First-principles data

Task: estimate the HSE06 result for L21 Co2FeGa (remark: doubtful: it includes the strain energy of another functional's geometry).
Answer: energy of formation -0.32 eV per atom
When it is measured, the formation enthalpy is -103.2 kJ/mol, or -0.2674 eV/atom (powder, 298 K, high-temperature direct synthesis calorimetry).

Q: What does r²SCAN+rVV10 give for a nanosheet of At2Pb (bilayer, 180° twist, At on top of Pb)?
A: The ionization potential is 6.00 eV.

Q: What does TM give for GaMo3RhV3 (space group R3, No. 146) ((1+1) SL)?
A: The energy of formation is -0.21 eV per atom.

Q: What does PBEsol give for AgBr2Cu2I2 (space group Cmm2, No. 35) ((1+1) SL)?
A: The volume is 28.4 Å³ per atom.

Q: What does PBEsol give for BaCaAu6Ga2 (space group P4mm) (1 + 1 superlattice)?
A: The energy of formation is -0.51 eV per atom.

Q: What does PBEsol give for Ir2LiSn2 (space group Pmmn, No. 59)?
A: The energy of formation is -0.26 eV per atom.

Q: What does r²SCAN give for BiRu2Sb (space group Pmc21, No. 26) ((1+1) SL)?
A: The energy of formation is 0.10 eV per atom.

Q: What does r²SCAN+rVV10 give for TaRh (space group Pmma)?
A: The density of states within about 0.4 eV of the Fermi level is 0.838 states/eV per atom.